Calculated properties

compound & space group & system & functional & remark & result & lab value \\
\hline
Ag$_2$ZnPbTe$_4$ & I-42m, #121 & - & hybrid DFT (HSE06) & - & DOS near E$_F$ (about ±0.2 eV) 0.084 states/eV per atom & - \\
AgHg$_2$InTe$_4$ & I-42m, #121 & - & PET-OMAD-S (machine-learned potential) & - & B$_0$ 41 GPa & - \\
SrHfN$_2$ & P4/nmm, #129 & same cell size and shape as BaHfN$_2$ & DFT (PBEsol) & - & total (electronic + ionic) dielectric constant 48 & - \\
AgAlO$_2$ & I-42d, #122 & - & BLYP & - & volume 14 Å3/atom & AgAlO2 (P63/mmc): volume 11.09 Å³/atom (diffraction) \\
ordered Mg$_{0.5}$Cd$_{0.5}$S & P-4m2, #115 & (001) in-plane biaxial strain of -2.4% & PBEsol+D3(BJ) & - & volume 23 Å3/atom & - \\
LiAg$_2$La$_3$O$_6$ & C2/m, #12 & - & AM05 & doubtful & reciprocal of the direction-averaged inverse hole effective mass 1.761 m₀ & - \\
TiTaNbC$_3$ & P4mm, #99 & - & SOGGA & - & DOS near E$_F$ (about ±0.4 eV) 0.308 states/eV per atom & - \\
Al$_6$WO$_{12}$ & R-3, #148 & at 4 GPa & hybrid DFT (HSE06) & - & calculated smallest direct gap 4.313 eV & - \\